Simulation summary

SevenNet-0 (machine-learned potential) gives orthorhombic CuGeP2 (Fdd2) a volume of 19.4 A^3/atom.
rev-vdW-DF2 gives orthorhombic C2HgN2S2 (Cmce) a volume of 19.3 A^3/atom. Experiment gives C2HgN2S2 (C2/m) a volume of 20.12 Å³/atom (diffraction).
DFT-PBEsol predicts that Sn3Ge3S2Te4 (Pm) has a volume of 26.7 A^3/atom.
Stillinger-Weber (force field) predicts that rhombohedral CdZn3Se3Te (R3m) has a volume of 25.4 A^3/atom.